PET-OMAD-S (machine-learned potential) predicts that PtZnAl4 (space group I422) has a C44 of 22.61 GPa.
Stillinger-Weber (force field) gives ordered ZnS₀.₅Se₀.₅ (space group Pmn2₁) an atomic volume of 21.4 Å³/atom.
DFT-PBEsol predicts that GeTiO₄ (space group P-4m2) (on the lattice of GeSnO4) has a ⟨dNN⟩ of 1.881 angstrom and a ⟨d⟩ from the Ti site to its 4 NNs of 1.879 angstrom.
DFT-r2SCAN predicts that Cr₃Ge₂ (space group P-6m2) has a density of electronic states g(E) within roughly 0.2 eV on either side of the Fermi level of 0.621 states/eV per atom, a VRH shear modulus G of 74.68 GPa, a polycrystalline Young's modulus (Hill) of 198.3 GPa, a C11 of 306.3 GPa, a C12 of 176.8 GPa and a C13 of 99.63 GPa.
SevenNet-0 (machine-learned potential) gives CoSi (space group Pmmn) an E − E(P213) of 119.3 meV atom⁻¹.
DFT-PBEsol gives Fe₂AlB₂ MAB phase a density of electronic states g(E) within roughly 0.2 eV on either side of the Fermi level of 0.504 states/eV per atom, a spin polarization near EF of -10.71 % and a maximum spin magnetic moment on a single atom of 1.163 Bohr magnetons. Experimentally, it has an ordered moment of 1.3 μB (for Fe, at 8 K, by neutron diffraction, on a powder).
DFT (LDA) gives a 2D form of SnSiSSe₃ (-1.2% biaxial strain in its plane) (remark: doubtful) a work function φ of 5.71 eV.
DFT-PBEsol predicts that Pb₃HfTi₂O₉ (space group Pmm2) has a theoretical density of 8.740 g/cm^3, a ⟨dNN⟩ of 2.020 angstrom, a lattice constant a of 3.967 angstrom, a unit-cell parameter b of 11.78 angstrom and a ⟨d⟩ from the Hf site to its 6 NNs of 2.074 angstrom.
DFT-r2SCAN gives A7 Sb an atomic volume of 31.5 Å³/atom. Measurements on it find a volume of 30.21 Å³/atom (299 K, diffraction).
MACE-MPA-0 (machine-learned potential) predicts that Sr2MoReO6 (space group Fm-3m) (remark: without LO-TO splitting) has a highest Γ-point phonon frequency of 785 cm-1.
DFT-PBEsol predicts that ordered Mg₀.₂Zn₀.₈O (space group R-3m) (-1.5% biaxial strain in the (0001) plane, other dimensions held) has an elastic strain energy of 6.392 meV atom⁻¹ and a mean in-plane stress σ∥ (positive = tensile) of -6.841 GPa.
SevenNet-l3i5 (machine-learned potential) gives MnCoPd₃Cu₃ (space group P-4m2) a lowest zone-centre optic mode frequency (negative when imaginary) of 77.15 cm-1.